First-principles data

compound & symmetry & system & functional & remark & result & experiment \\
\hline
NiAs-type IrSn & P63/mmc & +1.5% biaxial strain in the (11-20) plane & DFT (PBEsol) & - & volume per atom 19.4 Å^3/atom & unstrained IrSn (P63/mmc): volume = 19.05 Å³/atom (diffraction) \\
tetragonal ordered AlSb0.5As0.5 & #123 & - & HSE06 hybrid DFT & - & volume per atom 20.8 Å^3/atom & - \\
monoclinic Co2NiSn3 & #12 & - & DFT (PBEsol) & - & density of states within about 0.2 eV of the Fermi energy 0.681 states/eV per atom; G_Hill 32.23 GPa; VRH Young's modulus 87.81 GPa; ν_VRH 0.362; v_L (polycrystal) 4.005 km/s; isotropic aggregate V_S 1.861 km/s & - \\
InGa3PSb3 & P3m1 & - & r²SCAN+rVV10 & - & volume per atom 27.8 Å^3/atom & - \\
KN3 & R-3m & - & DFT (PBEsol) & without LO-TO splitting & highest Γ-point phonon frequency 2171 cm-1 & KN3 (I4/mcm): highest zone-centre phonon = 2002 cm⁻¹ (infrared) \\
Cs2HfF6 & Fm-3m & - & DFT-LDA & - & ν_VRH 0.391; v_L (polycrystal) 2.346 km/s; isotropic aggregate V_S 0.993 km/s; θ_D from elastic constants 126.0 K & - \\
orthorhombic SbTaO4 & #36 & - & SevenNet-0+D3(BJ) (machine-learned potential) & without LO-TO splitting & highest Γ-point phonon frequency 857 cm-1 & - \\
monoclinic LaAlTe2 & #6 & uniaxial strain ε = -3.6% along [001] & GW (G0W0@r²SCAN) & - & computed lowest direct bandgap 0.765 eV & - \\